Mn7Ru in Im-3m by PBEsol → density 8.857 g/cm³, mean distance to the nearest neighbour 2.454 Å, lattice constant a 5.668 Å, mean distance from the Mn site to its 8 nearest neighbours 2.454 Å
Ce3FeIn in Pm-3m by PBEsol → density 7.860 g/cm³, mean distance to the nearest neighbour 2.706 Å, lattice constant a 4.998 Å, mean distance from the Ce site to its 2 nearest neighbours 2.499 Å
NbSeS in P3m1 by r²SCAN+D3(BJ) → density 5.504 g/cm³, mean distance to the nearest neighbour 2.524 Å, lattice constant a 3.419 Å, lattice constant c 24.31 Å
SnZnNa2S4 in I-42m by r2SCAN → density 3.014 g/cm³, mean distance to the nearest neighbour 2.455 Å, lattice constant a 5.470 Å, lattice constant c 13.19 Å, mean distance from the Na site to its 4 nearest neighbours 2.711 Å
CuRuTi in I4mm by r2SCAN → density 8.520 g/cm³, mean distance to the nearest neighbour 2.596 Å, lattice constant a 3.126 Å, lattice constant c 8.478 Å, mean distance from the Ti site to its 10 nearest neighbours 2.658 Å
ZnCdCaSi2 in I-4m2 by r2SCAN → density 4.601 g/cm³, mean distance to the nearest neighbour 2.635 Å, lattice constant a 4.337 Å, lattice constant c 10.52 Å, mean distance from the Cd site to its 4 nearest neighbours 2.617 Å
Au3Mo4O12 in Im-3, +2% biaxial strain parallel to (001) by r2SCAN → density 8.303 g/cm³, mean distance to the nearest neighbour 2.030 Å, strain normal to the (001) plane -0.981 %
Ta3AgAu2Zn6 in Cmmm by r2SCAN → density 12.69 g/cm³, mean distance to the nearest neighbour 2.759 Å, lattice constant a 4.063 Å, lattice constant b 12.12 Å, lattice constant c 7.634 Å, mean distance from the Ag site to its 12 nearest neighbours 2.785 Å
IrK4S4 in C2/m by PBEsol (remark: not the ground state) → density 3.139 g/cm³, mean distance to the nearest neighbour 2.677 Å, lattice constant a 9.939 Å, lattice constant b 7.406 Å, lattice constant c 6.943 Å, β of the conventional cell 99.25 °
Lu2Ge2O7 in P43212 by r2SCAN → density 7.288 g/cm³, mean distance to the nearest neighbour 1.829 Å, lattice constant a 6.725 Å, lattice constant c 12.23 Å, mean distance from the Lu site to its 7 nearest neighbours 2.291 Å; vs experiment: a = 6.728, c = 12.225 Å
Ga2AgNiZn4 in P4/mmm by r2SCAN → density 7.945 g/cm³, mean distance to the nearest neighbour 2.551 Å, lattice constant a 4.782 Å, lattice constant c 5.188 Å, mean distance from the Ag site to its 10 nearest neighbours 2.711 Å
Zr2NbWS8 in Imm2 by r²SCAN+D3(BJ) → density 4.818 g/cm³, mean distance to the nearest neighbour 2.467 Å, lattice constant a 3.403 Å, lattice constant b 24.55 Å, lattice constant c 5.903 Å, mean distance from the W site to its 6 nearest neighbours 2.445 Å
AlRbI4O12 in C2 by HSE06 → density 4.379 g/cm³, mean distance to the nearest neighbour 1.856 Å, lattice constant a 13.37 Å, lattice constant b 5.398 Å, lattice constant c 9.236 Å, β of the conventional cell 112.5 °
Ta2Nb3Ag in Cmmm by r2SCAN → density 11.60 g/cm³, mean distance to the nearest neighbour 2.808 Å, lattice constant a 4.677 Å, lattice constant b 13.56 Å, lattice constant c 3.377 Å, mean distance from the Ag site to its 14 nearest neighbours 3.051 Å
MoHfS2Te2 in P3m1 by r²SCAN+rVV10 → density 6.927 g/cm³, mean distance to the nearest neighbour 2.586 Å, lattice constant a 3.591 Å, lattice constant c 12.75 Å, mean distance from the Mo site to its 6 nearest neighbours 2.608 Å
MoWS4 in P-6m2, ordered, space group P-6m2, 50% unlike pairs by HSE06+D3 → density 6.351 g/cm³, mean distance to the nearest neighbour 2.384 Å, lattice constant a 6.280 Å, lattice constant c 12.49 Å
SnAg3 in Fm-3m by r2SCAN → density 9.656 g/cm³, mean distance to the nearest neighbour 2.912 Å, lattice constant a 6.726 Å, mean distance from the Ag site to its 8 nearest neighbours 2.912 Å; vs experiment: SnAg3 (Cu3Ti type (oP8), Pmmn): density = 9.93 g/cm³
Co7Mn in P4/mmm by PBEsol → density 9.315 g/cm³, mean distance to the nearest neighbour 2.438 Å, lattice constant a 4.900 Å, lattice constant c 6.941 Å, mean distance from the Co site to its 12 nearest neighbours 2.451 Å
CdSrBa2Te4 in P2/m by r2SCAN → density 5.330 g/cm³, mean distance to the nearest neighbour 3.290 Å, lattice constant a 8.282 Å, lattice constant b 4.744 Å, lattice constant c 8.320 Å, β of the conventional cell 110.1 °
Ni2Mo2Si3Ge in P4mm by r2SCAN → density 7.511 g/cm³, mean distance to the nearest neighbour 2.528 Å, lattice constant a 3.035 Å, lattice constant c 11.19 Å
Cd2MgTe3 in Cm, Cm-type ordering by HSE06 → density 5.030 g/cm³, mean distance to the nearest neighbour 2.815 Å, lattice constant a 7.997 Å, lattice constant b 13.85 Å, lattice constant c 7.990 Å, β of the conventional cell 109.5 °
MgCoMn2 in F-43m by r2SCAN (remark: not the ground state) → density 5.600 g/cm³, mean distance to the nearest neighbour 2.649 Å, lattice constant a 6.118 Å, mean distance from the Mg site to its 8 nearest neighbours 2.649 Å
V3W5 in Cmmm by r2SCAN → density 14.96 g/cm³, mean distance to the nearest neighbour 2.672 Å, lattice constant a 6.200 Å, lattice constant b 8.778 Å, lattice constant c 4.374 Å, mean distance from the W site to its first shell of neighbours 2.781 Å
SnMo6Si in P4/mmm by r2SCAN → density 9.565 g/cm³, mean distance to the nearest neighbour 2.698 Å, lattice constant a 4.360 Å, lattice constant c 6.597 Å, mean distance from the Sn site to its 12 nearest neighbours 2.902 Å